{"formula": "HfSeTe", "case": "sheet, under +2% of biaxial strain in its plane", "xc": "DFT (PBE)", "E_vac − EF [eV]": 4.69}
{"formula": "AgCu2Sn", "sg": "Cmcm", "case": "(001) surface, 6.6 Å film", "xc": "BLYP", "E_vac − EF [eV]": 4.08}
{"formula": "MoZr3N4", "sg": "P-6m2", "case": "(11-20) facet, 7.8 Å film", "xc": "r2SCAN meta-GGA", "E_vac − EF [eV]": 3.71}
{"formula": "metallic silver", "sg": "Fm-3m", "case": "(111) facet, 12.0 Å film", "experiment": "work function 4.6 eV (fcc, (111) face, 300 K, UPS secondary electron cutoff)", "xc": "DFT-LDA", "E_vac − EF [eV]": 4.83}
{"formula": "L12 Cu3Au", "case": "(111) facet, 6.6 Å film", "xc": "DFT (PBE)", "E_vac − EF [eV]": 4.83}
{"formula": "B1 yttrium monoantimonide", "case": "(110) facet, 10.8 Å film", "xc": "optB88-vdW", "E_vac − EF [eV]": 3.90}
{"formula": "RuGe", "sg": "Pm-3m", "case": "(110) surface, 12.9 Å film", "xc": "DFT (PBE)", "E_vac − EF [eV]": 4.77}
{"formula": "CdHgPCl", "sg": "R3m", "case": "sheet, 3 layers", "xc": "DFT-LDA", "remark": "doubtful: the k-mesh, or the interpolation on it, may be too coarse", "E_vac − EF [eV]": 4.87}
{"formula": "CuAg2Co", "sg": "C2/m", "case": "(010) facet, 5.4 Å film", "xc": "PW91", "E_vac − EF [eV]": 4.06}
{"formula": "NiCo2Si6", "sg": "Immm", "case": "(100) facet, 7.5 Å film", "xc": "DFT (PBEsol)", "E_vac − EF [eV]": 5.07}
{"formula": "lutetium diboride", "case": "(11-20)-cut slab, about 10 Å thick, with Zr for the outermost Lu", "xc": "DFT-LDA", "E_vac − EF [eV]": 4.11}
{"formula": "TiTaSi2", "case": "(100)-cut slab, about 7 Å thick (on the ordered crystal's own axes), with Nb for the outermost Ti", "xc": "DFT (PBEsol)", "E_vac − EF [eV]": 4.18}